Calculated properties

Q: What does GLLB-SC give for orthorhombic tridymite (silica) in C222_1?
A: The calculated bandgap energy is 9.96 eV.
In the lab, SiO2 (quartz, P3121) shows a band gap of 9.0 eV (approximate).

Q: What does HSEsol give for a Cu2InAlO4(11-20) slab in P-3m1 (7.8 Å film)?
A: The calculated bandgap energy is 1.50 eV.

Task: estimate the r2SCAN result for a KNaSe(110) slab in F-43m (7.7 Å film).
Answer: calculated bandgap energy 2.22 eV

Q: What does HSE06 give for a sheet of BN in P-6m2 (5 layers)?
A: The calculated bandgap energy is 5.68 eV.
Experiment gives BN (P-6m2) an optical gap of 5.83 eV (film, 1 layer, UV-vis absorption).

Q: What does HSE06@PBE give for an orthorhombic zinc monoantimonide(010) slab in Pbca (11.7 Å film) (remark: doubtful)?
A: The calculated bandgap energy is 0.80 eV.
When bulk ZnSb (orthorhombic, Pbca) is measured, the band gap is 0.5 eV (indirect).

Q: What does r2SCAN give for a CaHfO2Te(100) slab in I4mm (5.7 Å film)?
A: The calculated bandgap energy is 0.00 eV.

Q: What does HSE06@PBE give for PbSi5C6 in P31m?
A: The calculated bandgap energy is 2.99 eV.

Q: What does r2SCAN give for a SrLaCuO4(100) slab in I4mm (3.8 Å film) (remark: doubtful: the gap is so narrow that the bands may be crossed or inverted)?
A: The calculated bandgap energy is 0.09 eV.